Q: What does PBEsol give for PdNiGeSi [Pm]?
A: The mean Ni–neighbor distance (10 nearest neighbors) is 2.598 Å.

Q: What does PBE+D3(BJ) give for a sheet of Ga2TeSe (remark: doubtful)?
A: The CBM depth below vacuum is 4.17 eV.

Q: What does rev-vdW-DF2 give for an atomically thin sheet of iron dibromide (FeBr₂)?
A: The cell parameter a is 3.670 Å, the mean nearest-neighbour distance is 2.602 Å and the thickness excluding van der Waals radii is 3.022 Å.

Task: estimate the rVV10 result for an atomically thin sheet of carbon (C) (untwisted bilayer, C facing a hollow of the other layer) (remark: doubtful).
Answer: electron work function 4.34 eV

Task: estimate the PBE result for CsSnClI₂ [Pmmm].
Answer: me* 0.80 m0

Task: estimate the PBE0@PBE result for InGaAl₄P₂As₄ [Pmm2] (periodic 1/1 multilayer) (remark: doubtful: differences from other cells or methods may come from unequal k-meshes, smearings or other settings).
Answer: calculated energy gap 2.77 eV

Q: What does BLYP give for LiLaCdSbAs [Pmmm] (periodic 1/1 multilayer)?
A: The DOS near EF (about ±0.4 eV) is 0.384 states/eV per atom.

Q: What does PET-OMAD-S+D3(BJ) (machine-learned potential) give for HfSeS [P3m1] (periodic 3/3 multilayer)?
A: The shear modulus (VRH average) is 33.10 GPa, the E_VRH is 79.96 GPa and the VRH Poisson's ratio is 0.208.

Task: estimate the HSE06 result for an atomically thin sheet of indium(II) telluride (InTe).
Answer: CBM depth below vacuum 3.53 eV

Task: estimate the PBE result for Cs2PdC2 [P-3m1].
Answer: E_f -0.03 eV per atom

Q: What does PBE give for Li₄Hf₂TaV [Pmm2] (periodic 1/1 multilayer)?
A: The calculated energy gap is 0.00 eV.

Q: What does MS2 give for La2Br3Cl3 [P-6] (1 + 1 superlattice)?
A: The V/N is 28.9 Å3/atom.

Task: estimate the r2SCAN result for MoWGe₂Si₂ [Cmm2] (periodic 2/2 multilayer).
Answer: E_f -0.16 eV per atom

Task: estimate the rSCAN result for an atomically thin sheet of Ga₂SeS (remark: doubtful).
Answer: ionization potential (IP) 6.29 eV

Q: What does PBEsol give for BAlSbAs [Pm] (1 + 1 superlattice)?
A: The E_f is 0.20 eV per atom.

Task: estimate the PBE result for aluminium (Al).
Answer: DOS near EF (about ±0.4 eV) 0.395 states/eV per atom, direction-averaged Drude plasma frequency 12.47 eV and orientation-averaged ρλ product 5.002 10⁻¹⁶ Ω m²
When Al (Fm-3m) is measured, the plasma energy is 14.76 eV (Drude parameter) and the product of resistivity and mean free path is 7.6 10⁻¹⁶ Ω m² (single crystal, by Fuchs' model, residual resistivity against thickness).

Task: estimate the PBEsol result for HfZrN [P-42₁m] (periodic 2/2 multilayer).
Answer: ρ 10.20 g/cm³, mean nearest-neighbour distance 2.222 Å, cell parameter a 5.331 Å, c-axis lattice parameter 6.500 Å, mean Hf–neighbor distance (3 nearest neighbors) 2.219 Å and mean Zr–neighbor distance (3 nearest neighbors) 2.252 Å

Q: What does r2SCAN give for ZnCdTi₂C₂Se₂ [Pmm2] (periodic 2/2 multilayer)?
A: The DOS near EF (about ±0.4 eV) is 0.106 states/eV per atom.

Task: estimate the SevenNet-l3i5 (machine-learned potential) result for HfGeO4 [Cmmm].
Answer: shear modulus (VRH average) 107.5 GPa, E_VRH 275.6 GPa, maximum zone-centre vibrational frequency of the computational cell 757.6 cm⁻¹, VRH Poisson's ratio 0.282, longitudinal wave speed cL in a polycrystal 6.748 km s⁻¹ and vt (polycrystal) 3.721 km s⁻¹

Q: What does LDA give for a sheet of SnS2 (two layers, parallel, S over S)?
A: The CBM depth below vacuum is 5.48 eV.

Task: estimate the PBEsol+U result for BaSrTiSnO6 [P4/mmm] (2 + 2 superlattice).
Answer: calculated energy gap 1.99 eV

Q: What does PBE give for Sc₄AlGaN₆ [Pmmn] (periodic 2/2 multilayer)?
A: The ρ is 4.613 g/cm³, the mean nearest-neighbour distance is 2.167 Å, the cell parameter a is 3.114 Å, the b-axis length is 4.489 Å, the c-axis lattice parameter is 18.57 Å and the mean Ga–neighbor distance (6 nearest neighbors) is 2.196 Å.

Task: estimate the PBEsol result for cubic perovskite barium zirconium oxide.
Answer: V/N 14.7 Å3/atom
In experiments on it, the volume is 14.73 Å³/atom (diffraction).

Q: What does PBE give for Pb2Si2CGe3 [Pmm2]?
A: The DOS near EF (about ±0.4 eV) is 0.316 states/eV per atom.

Task: estimate the r2SCAN result for TiMoC [P3m1] (remark: doubtful: it includes the strain energy of another functional's geometry).
Answer: E_f -0.55 eV per atom

Task: estimate the PET-OMat-S (machine-learned potential) result for PdPtNi₂Ge₄ [Pm] (periodic 2/2 multilayer).
Answer: E_f -0.37 eV per atom

Q: What does PBE+D3(BJ) give for an atomically thin sheet of InGaSe₂ (2L, θ = 180°, Se-over-hollow registry)?
A: The cell parameter a is 3.894 Å, the mean nearest-neighbour distance is 2.572 Å, the thickness excluding van der Waals radii is 13.23 Å and the interlayer separation d (center to center) is 8.107 Å.

Q: What does rev-vdW-DF2 give for MoWTe2Se2 [P3m1] (1 + 1 superlattice)?
A: The E_f is -0.34 eV per atom.

Task: estimate the SevenNet-0 (machine-learned potential) result for CoPdNi₂Ge₂Si₂ [Pmm2] (periodic 2/2 multilayer) (remark: doubtful: it relaxed to a cell whose proportions differ from the given one's by over 8%).
Answer: E_f -0.34 eV per atom

Task: estimate the r2SCAN+rVV10 result for a sheet of WTe2 (two layers, turned 180°, Te over a hollow).
Answer: CBM depth below vacuum 3.74 eV

Task: estimate the PBE result for CoPt [P4/nmm] (periodic 4/4 multilayer).
Answer: net magnetization 1.00 Bohr magnetons per atom
Experimentally, CoPt (L1_0, P4/mmm) has a saturation moment per atom of 0.95 μB (sample only partially ordered, neutron diffraction).

Q: What does MACE-MPA-0 (machine-learned potential) give for AlInGaP₃ [Pc] (periodic 2/2 multilayer)?
A: The shear modulus (VRH average) is 38.47 GPa and the E_VRH is 99.72 GPa.